PBEsol run on rutile germanium oxide, under biaxial strain of +1.5% in the (001) plane finished: bulk modulus B0 = 199 GPa [experimental value: unstrained GeO2 (rutile type, P42/mnm): bulk modulus = 250 GPa]
SevenNet-l3i5 (machine-learned potential) run on ordered Mg0.5Zn0.5Se in R-3m finished: wavenumber of the lowest-lying optical phonon at the Brillouin zone centre (negative if imaginary) = 41.62 cm^-1
LDA run on zinc-blende cadmium(II) sulfide in F-43m, +2% equibiaxial strain in (111), other strain components zero finished: total energy per atom referenced to zero strain = 8.618 meV/atom, average in-plane stress (tensile positive) = 2.717 GPa
PBEsol run on SiO2 in Cc, at 9 GPa (remark: doubtful: the cell isn't fully relaxed) finished: wavenumber of the lowest-lying optical phonon at the Brillouin zone centre (negative if imaginary) = 45.45 cm^-1
PET-MAD-S 1.6 (machine-learned potential) run on CN2Ti4 in I4/mmm finished: elastic tensor component C44 = 137.0 GPa, Poisson's ratio (Hill) = 0.221, longitudinal sound velocity vl (polycrystalline) = 8.808 km s⁻¹, speed of sound (shear waves, polycrystal) = 5.269 km s⁻¹, ΘD (elastic) = 780.8 K
PBEsol run on tantalum trialuminide (TaAl3) in Cmmm, in the TaW3 lattice finished: average nearest-neighbor distance = 2.734 Å, mean bond length between the Al site and its 8 nearest neighbours = 2.759 Å
PBE run on NbSiAs in P4/nmm, -1% biaxial strain in the (001) plane finished: V/N = 16.1 Å^3/atom [experimental value: unstrained NbSiAs (P4/nmm): volume = 16.04 Å³/atom (diffraction)]
PBEsol run on ordered In0.5Ga0.5N in P3m1 finished: V/N = 13.4 Å^3/atom
PBEsol run on AlCuTi in F-43m finished: crystallographic density Dx = 4.841 g/cm^3, average nearest-neighbor distance = 2.489 Å, a-axis length = 5.748 Å, mean bond length between the Ti site and its 4 nearest neighbours = 2.489 Å
LDA run on BaMo2O8Pb in I-4 finished: V/N = 14.8 Å^3/atom
r2SCAN run on LiCu2Si in Fm-3m finished: density of states within about 0.2 eV of the Fermi energy = 0.214 states/eV per atom, average Fermi velocity = 11.04 10⁵ m/s
PBEsol run on copper (Cu), under biaxial strain of -0.8% in the (001) plane finished: V/N = 11.3 Å^3/atom [experimental value: unstrained Cu (Fm-3m): volume = 11.81 Å³/atom (diffraction)]
PET-OMAD-S (machine-learned potential) run on Al4CuIr in I422 finished: ΔEf = -0.42 eV/atom
PBEsol run on CuAu-ordered GaP0.5As0.5 finished: V/N = 21.3 Å^3/atom
PBE0@PBE run on HfSe4Si in I41/amd finished: calculated Eg (direct) = 2.502 eV
HSE06 run on ceria (cerium(IV) oxide), under biaxial strain of +1.5% in the (001) plane finished: calculated band gap Eg = 3.35 eV [experimental value: unstrained CeO2 (Fm-3m): band gap = 3.2 eV (bulk)]